Calculated properties

Sr$_{3}$Ca$_{3}$Au$_{2}$ZnHg (space group Amm2), +1.2% isotropic strain within the (001) plane
functional: GGA-PBEsol
unit cell dimension a: 4.398 Å
lattice constant b: 11.89 Å
c-axis length: 11.60 Å
mass density: 5.709 g cm⁻³
average distance from each atom to its closest neighbor: 3.138 Å
d$_{min}$(Au–first shell): 3.013 Å

RbLaTiO$_{4}$ (space group I4mm), -1.6% isotropic strain within the (100) plane
functional: CHGNet 0.3.0 (machine-learned potential)
average volume per atom: 16.7 Å^3/atom

Ba$_{3}$CrTaO$_{7}$ (space group I4mm)
functional: r²SCAN
total magnetic moment per atom: 0.00 μB/atom

SnGe$_{2}$ (space group P$\bar{3}$m1)
functional: GGA-PBEsol
heat of formation: 0.04 eV per atom

WTeS, 2D sheet
functional: GGA-PBEsol
remark: without LO-TO splitting
top zone-centre optical mode: 396 cm^-1

SnGeO2 (space group P4mm)
functional: LAK
remark: doubtful: it includes the strain energy of another functional's geometry
heat of formation: -1.28 eV per atom

RbMg2AsS (space group I-4m2)
functional: GGA-PBE
remark: doubtful
⟨ε$_{∞}$⟩: 5.760
direction-averaged n(0): 2.400

ZrHfPd$_{2}$Si$_{4}$ (space group Pm)
functional: GGA-PBEsol
average volume per atom: 15.9 Å^3/atom

FeCo2Pd2 (space group I4/mmm)
functional: GGA-PBEsol
total magnetic moment per atom: 1.39 μB/atom

Mg$_{6}$ZnO$_{7}$ (space group R$\bar{3}$m), ε_[0001] = -1.6%, uniaxial
functional: GGA-PBE
electron effective mass m*: 0.43 m_0

rhombohedral Bi (space group R-3m), at 6 GPa
functional: GGA-PBE
remark: without LO-TO splitting
top zone-centre optical mode: 96 cm^-1
experiment: Bi (rhombohedral, R-3m) at ambient pressure: highest zone-centre phonon 90 cm⁻¹ (single crystal, 300 K, Raman scattering)

YAgOSe (space group R3m), under an applied pressure of 16 GPa
functional: PET-OMAD-S (machine-learned potential)
average volume per atom: 15.5 Å^3/atom

Mg$_{3}$ZnSn$_{2}$O$_{8}$ (space group R$\bar{3}$m)
functional: MACE-MPA-0 (machine-learned potential)
average volume per atom: 11.7 Å^3/atom

LaYTa$_{2}$O$_{8}$ (space group P2), +2.4% isotropic strain within the (001) plane
functional: GGA-PBE
remark: doubtful
hole effective mass (harmonic mean over directions): 2.916 m_0

CuZn (space group P4/mmm)
functional: PET-OMAD-S (machine-learned potential)
average volume per atom: 12.3 Å^3/atom
experiment: CuZn (Pm-3m): volume 12.77 Å³/atom (diffraction)

EuB$_{6}$ (space group Pm$\bar{3}$m)
functional: revPBE+U
highest spin moment of any atom: 6.696 μ_B

Pb4Sn3Te7 (space group C2/m), +2% uniaxial strain along [100]
functional: GGA-PBE
unit cell dimension a: 20.43 Å
lattice constant b: 4.590 Å
c-axis length: 11.21 Å
mass density: 7.072 g cm⁻³
average distance from each atom to its closest neighbor: 3.242 Å
d$_{min}$(Te–first shell): 3.217 Å

Ti3TaAl8 (space group Imm2), -1% biaxial strain in the (010) plane
functional: vdW-DF-C09
DOS near E$_{F}$ (about ±0.4 eV): 0.460 states/eV per atom

MgPbSSe (space group R3m), -2.4% biaxial strain in the (11-20) plane
functional: GGA-PBE
lowest Γ-point phonon frequency excluding acoustic modes (imaginary reported as negative): 67.41 cm^-1

B2 TiRh
functional: GGA-PBEsol
heat of formation: -0.72 eV per atom
experiment: TiRh (phase not stated): formation enthalpy -143 kJ/mol (calorimetry at 1400 K, high-temperature mixing calorimetry)

ordered Si$_{1.5}$Ge$_{0.5}$C (space group I$\bar{4}$m2), (001) biaxial strain, ε$_{∥}$ = -4.5%, ε$_{⊥}$ = 0
functional: LDA
DOS near E$_{F}$ (about ±0.2 eV): 0.213 states/eV per atom
mean in-plane stress (negative in compression): -18.36 GPa

Mg$_{2}$Cd$_{2}$SeTe$_{3}$ (space group Fmm2), +2.4% isotropic strain within the (001) plane
functional: GGA-PBEsol
lowest Γ-point phonon frequency excluding acoustic modes (imaginary reported as negative): 44.51 cm^-1

Ce2ZrO6 (space group Immm), +0.5% biaxial strain in the (100) plane
functional: GGA-PBE
remark: doubtful
hole effective mass (harmonic mean over directions): 1.591 m_0

ordered YMg$_{1.5}$Cd$_{2.5}$ (space group Amm2)
functional: r²SCAN
heat of formation: -0.12 eV per atom